DFT results

At the a learned potential, harmonic, on a structure that the potential relaxed and DFT didn't level, cubic spinel calcium ferrite shows a frequency of the softest zone-centre optic mode with a machine-learning interatomic potential (negative when imaginary) of 144 cm-1, an ω_max(Γ) (MLIP, no LO-TO splitting) of 677 cm-1, a lowest phonon frequency at cell-doubling wavevectors from a machine-learning potential (negative if imaginary) of 72 cm-1, a largest imaginary phonon frequency from a machine-learning potential (given as negative, 0 if none) of 0 cm-1, a MLIP maximum phonon frequency of 677 cm-1 and an average phonon frequency from a machine-learning interatomic potential of 339 cm-1. Measurements on CaFe2O4 (Pnma) find a highest zone-centre phonon of 661 cm⁻¹ (single crystal, 20 K, polarized Raman scattering). At the HSE06 level, monoclinic TiKPSe5 [C2/m] shows a calculated band-gap energy of 1.64 eV. According to r²SCAN+rVV10, rhombohedral Zn4Cs3Sb5O18 [R32] has a G of 24 GPa and an E-modulus of 63 GPa. According to optB86b-vdW, triclinic SnCuF6 [P-1] has an atomic volume of 13.1 Å3/atom. As measured, it has a volume of 13.44 Å³/atom (diffraction). According to PBE, monoclinic Fe2Li3O8 [C2] has an atomic volume of 13.1 Å3/atom. According to HSE06, orthorhombic K2SiO3 (potassium metasilicate) [Cmcm] has a calculated minimum direct band gap of 5.68 eV. According to HSE06, orthorhombic AuCl (gold(I) chloride) [Cmcm] has a calculated band-gap energy of 3.49 eV. At the r2SCAN level, orthorhombic ThTe2Se [Pmmn] (spin-unpolarized) shows a volumetric mass density of 6.77 g/cm^3 and a cohesive energy per atom of 4.60 eV per atom. According to PBEsol, harmonic, K2AgAsSe4 [I-42m] (element: Ag) has a softest optical mode frequency at q = 0 in GGA-PBEsol (negative if unstable) of 28 cm-1, a PBEsol maximum zone-center phonon frequency without the nonanalytic term of 274 cm-1, a lowest cell-doubling zone-boundary phonon frequency from PBEsol (imaginary frequencies given as negative) of 17 cm-1, a most negative phonon frequency (PBEsol, 0 if no imaginary modes) of 0 cm-1, an upper edge of the PBEsol phonon spectrum of 286 cm-1 and a mean vibrational frequency calculated with the PBEsol functional of 119 cm-1. At the r2SCAN level, orthorhombic IrNiMn2 [Pmmm] shows a magnetic moment per atom of 0.00 μB/atom. According to HSE06, BaSrH3Cl [P3m1] has a calculated band-gap energy of 2.93 eV. At the r²SCAN+rVV10 level, BiRhSe [P213] shows a heat of formation of -0.50 eV per atom. According to PET-OMat, by heating in classical dynamics, rhombohedral Mo2MnO7 [R-3] (temperature: 800) has a temperature of the first symmetry change of the time-averaged structure in molecular dynamics with a universal interatomic potential of 275 K. According to PBEsol+DMFT at 600 K with a fixed double counting, paramagnetic, hexagonal Ni2Co3Lu [P6/mmm] (double counting: fixed, kelvin: 600) has a DMFT-calculated electronic gap of the paramagnet of 0.0 eV, a correlation-induced mass enhancement calculated with DMFT of 2.1, a DMFT electronic specific heat coefficient per formula unit of 75.9 mJ/(mol K²), a maximum single-axis long-lived local moment of the paramagnetic phase from DMFT of 0.7 μB and a max. local √⟨m_z²⟩ (DMFT) of 1.58 μB. According to r²SCAN+rVV10, BaAg2Hg2S4 [Pccm] has a magnetic moment per atom of 0.00 μB/atom. According to PBE, L10 PtCo [P4/mmm] has a magnetic moment per atom of 1.15 μB/atom. As measured, PtCo (P4/mmm) has a net moment of 1.2 μB/atom.